Calculated properties

Compound; Symmetry; Case; Functional; Remark; Result; observed
sodium tantalum oxide (NaTaO3); No. 148; -; LDA; -; volume 12 Å³ per atom; NaTaO3 (Pnma): volume 11.74 Å³/atom (diffraction)
zinc-blende AlSb; -; -; PBE; without LO-TO splitting; top optical phonon 304 cm⁻¹; highest zone-centre phonon 319 cm⁻¹ (infrared reststrahlen reflectivity)
antiperovskite Ca3BiN; -; -; HSEsol; -; calculated smallest direct gap 0.980 eV; -
Mg2Hg3SeTe4; Imm2; -; PBE; -; mean electron mass 0.06 electron masses; -
ideal beta-cristobalite SiO2; -; +2.4% uniaxial strain along [001], other dimensions held; PBE+D3(BJ); -; mean electron mass 0.87 electron masses; SiO2 (amorphous): electron mass 0.5 m_e (film, tunnelling effective mass, thermally grown thin oxide, Fowler-Nordheim tunnelling)
hexagonal BN; -; -2.4% uniaxial strain along [1-100], other dimensions held; HSEsol; -; calculated smallest direct gap 4.874 eV; BN (hexagonal layered, P63/mmc): smallest direct gap 6.36 eV (film, 300 K, photocurrent excitation spectroscopy)
nickel ruthenium germanide (Ni2RuGe); No. 225; -; PBE; -; "density of states within about 0.2 eV of the Fermi level 1.314 states/eV per atom; mean Fermi velocity 1.740 10⁵ m/s"; -
GdSiNO2; No. 193; -; PBE+U; -; "lattice constant a 7.185 Å; lattice constant c 9.444 Å"; -
cobalt nickel silicide (CoNi3Si8); No. 65; +1% biaxial strain in the (001) plane; PBE; -; "longest distance from Co to its first shell of neighbours 2.327 Å; strain normal to the (001) plane -0.681 %"; -
marcasite-type RuTe2; Pnnm; -; PBEsol; without LO-TO splitting; top optical phonon 243 cm⁻¹; RuTe2 (Pa-3): highest zone-centre phonon 247 cm⁻¹ (single crystal, 80 K, far-infrared reflectance peak)
barium zirconium tin oxide (Ba2ZrSnO6); No. 225; -; r2SCAN; -; "density 6.655 g/cm³; mean distance to the nearest neighbour 2.251 Å; lattice constant a 8.337 Å; mean distance from the Sn site to its 6 nearest neighbours 2.074 Å"; -
zinc tungsten oxide (Zn4WO7); No. 216; -; PET-MAD-S 1.6 (machine-learned potential); -; "shear modulus (Hill average) 35.63 GPa; Young's modulus (Hill average) 99.24 GPa; elastic constant C11 177.8 GPa; elastic constant C12 142.1 GPa; elastic constant C44 56.44 GPa; Poisson's ratio (Hill average) 0.393"; -
Ge4SnSe5; No. 166; -; WC; -; calculated band gap 0.0 eV; -
Ge9SnSi2; No. 8; -; r2SCAN; -; volume 23 Å³ per atom; -
silver bismuth oxide (AgBiO2); No. 99; -; PBE+D3(BJ); -; "lattice constant a 4.072 Å; density 9.553 g/cm³; mean distance to the nearest neighbour 2.289 Å"; -
RuIr5; C2/m; -3.6% uniaxial strain along [001]; r2SCAN; -; volume 14 Å³ per atom; -